DFT results

TaW3Se8 in P-6m2, (0001)-plane biaxial strain: -1.6% by GFN1-xTB (tight binding) => computed bandgap energy 0.0 eV
CsRbAg6Te4 in C2/m, -0.8% uniaxial strain along [001] by mBJ => computed bandgap energy 2.8 eV
Pb4SSe2Te in P-4m2 by DFT-HSE06 => computed bandgap energy 0.9 eV
CoNi2Cd in P4/mmm by PBEsol+DMFT => computed bandgap energy 0.0 eV
Ta2Ni2GeSi in Pmc2_1 by DFT-HSE06 => computed bandgap energy 0.0 eV
Rb3MnO4 in I-42m, at 0.5 GPa by DFT-r2SCAN => computed bandgap energy 1.9 eV
PdAl3Bi3 in I4mm by DFT-PBEsol => computed bandgap energy 0.0 eV
Ag2CuSbSe4 in Amm2 by DFT-HSE06 => computed bandgap energy 0.0 eV
RbNa5As2 in Immm, (010)-plane biaxial strain: -1% by DFT-HSE06 => computed bandgap energy 0.3 eV
AgCd2GaS4 in Pmn21, -3.6% uniaxial strain along [001], other dimensions held by PBEsol+D3(BJ) => computed bandgap energy 1.3 eV; vs experiment: unstrained AgCd2GaS4 (Pmn21): band gap 2.28 eV (single crystal, 297 K, optical absorption edge)
ZnAt2 in P6_3mc by RS-DDH => computed bandgap energy 2.1 eV
MgGaF5 in C2/c, (100)-plane biaxial strain: -1.2% by DFT-HSE06 => computed bandgap energy 7.9 eV
Na3AuTe2 in I4132, +3.6% uniaxial strain along [111] by DFT-r2SCAN => computed bandgap energy 2.5 eV
BaCd2P2 in P-3m1 by HSE06@PBE => computed bandgap energy 1.4 eV; vs experiment: band gap 1.46 eV (powder, photoluminescence)
Y3Ge7 in Cmmm by TM => computed bandgap energy 0.0 eV
Mg2AlBiO6 in R3 by DSH => computed bandgap energy 3.8 eV